Simulation summary

LiBS2 (I-42d) by DFT-PBEsol -> elastic stiffness constant C13 59.82 GPa, elastic stiffness constant C33 83.31 GPa, elastic stiffness constant C44 58.07 GPa, Poisson's ratio (Voigt–Reuss–Hill average) 0.280, v_L (polycrystal) 7.229 km s⁻¹, polycrystalline transverse sound velocity 3.993 km s⁻¹
BaPb3O4 (I4mm) by DFT-PBEsol (remark: doubtful: it relaxed to a cell whose proportions differ from the given one's by over 8%) -> E_f -1.5 eV atom⁻¹
A15 IrMo₃ by DFT-PBEsol -> density of states N(E) averaged over approximately E_F ± 0.4 eV 1.085 states/eV per atom, modulus of rigidity (Hill average) 119.3 GPa, Hill Young's modulus E_H 316.8 GPa, elastic stiffness constant C11 546.0 GPa, elastic stiffness constant C12 187.9 GPa, elastic stiffness constant C44 90.37 GPa
ZnBe₂HgS₂Se₂ (No. 35) by DFT-r2SCAN -> mean atomic volume 20 Å³/atom
SbTaO4 (I41/a) by DFT-PBEsol -> mean atomic volume 13 Å³/atom [experiment: SbTaO4 (Pnna): volume = 13.37 Å³/atom (diffraction)]
Sn₂AgP₃ (No. 9) by DFT-PBEsol -> mean atomic volume 24 Å³/atom
NaBiTi2O6 (Imm2) by DFT-HSE06 (remark: doubtful: this method may have relaxed the cell to another structure than the given one) -> computed smallest direct gap 4.228 eV [experiment: NaBiTi2O6 (alloy, R3c): band gap = 3.26 eV (diffuse reflectance)]
ZnMgO₂ (No. 65), under biaxial strain of -1.5% in the (001) plane by DFT-r2SCAN -> mean atomic volume 12 Å³/atom
Mg2Hg4Se5Te (P3m1) by HISS -> computed electronic band gap 0.4 eV
InBa₃N₃ (No. 176) by DFT-PBEsol -> computed smallest direct gap 0.395 eV
BaSrTa2N2O4 (I4mm) by DFT-r2SCAN (remark: doubtful: the cell and its end members may not have kept one structure) -> energy relative to the composition-weighted average of SrTaNO₂ and BaTaNO₂ in their P4mm forms 5.714 meV/atom
Pt₂Ge (No. 194), at the lattice parameters of Ni₂Ge by WC -> density of states N(E) averaged over approximately E_F ± 0.2 eV 0.411 states/eV per atom
InTiY₂N (No. 123), at the lattice parameters of Y₂HfInN by TM -> density of states N(E) averaged over approximately E_F ± 0.2 eV 0.561 states/eV per atom, spin polarization near the Fermi level 16.87 %, largest local magnetic moment (spin contribution) 0.837 Bohr magnetons
TiGa (Amm2) by DFT-PBEsol -> density of states N(E) averaged over approximately E_F ± 0.2 eV 0.956 states/eV per atom, structural energy difference relative to the P4/mmm form 72.24 meV/atom
indium sulphide (No. 44) by DFT-PBEsol -> mean atomic volume 26 Å³/atom [experiment: In2S3 (R-3c): volume = 21.83 Å³/atom (diffraction)]
GaMn₂C (No. 12) by DFT-HSE06 (remark: doubtful; without LO-TO splitting) -> highest phonon wavenumber at q = 0 (without LO–TO splitting) 568 1/cm
ZrTa2Rh9 (P-3m1) by DFT-r2SCAN -> lowest zone-center optical phonon frequency (negative if imaginary) 97.62 1/cm
Al₃CuNbTa (No. 160), under uniaxial strain of +2% in the [11̄00] direction by DFT-PBEsol -> strain-induced change in total energy 5.179 meV/atom, uniaxial stress (+ tensile, − compressive) 5.534 GPa
AlMn₂Si₂ (No. 164) by DFT-r2SCAN (remark: not the ground state) -> lowest zone-center optical phonon frequency (negative if imaginary) 88.47 1/cm
V₂NbSi (No. 40) by DFT-PBEsol -> θ_D from the mean sound velocity 444.2 K
CaSrO₂ (No. 141), under uniaxial strain of -3% in the [110] direction by MACE-MPA-0 (machine-learned potential) -> strain-induced change in total energy 7.312 meV/atom, uniaxial stress (+ tensile, − compressive) -5.063 GPa
CoO (Cmc21) by HSE12s (remark: doubtful: it relaxed to a cell whose proportions differ from the given one's by over 8%) -> mean atomic volume 12 Å³/atom [experiment: CoO (Fm-3m): volume = 9.71 Å³/atom (diffraction)]
CdAg₂GeSe₂Te₂ (No. 5) by DFT-r2SCAN -> lowest zone-center optical phonon frequency (negative if imaginary) 27.92 1/cm
Pb3SiGe4 (Pmm2) by PET-MAD-S 1.6 (machine-learned potential) -> bulk modulus K 49 GPa